## Ag3AuS2 (R-3m)
r²SCAN+rVV10 results
cell volume per atom: 22.9 Å3/atom
observed: Ag3AuS2 (P4132): volume 19.13 Å³/atom (diffraction)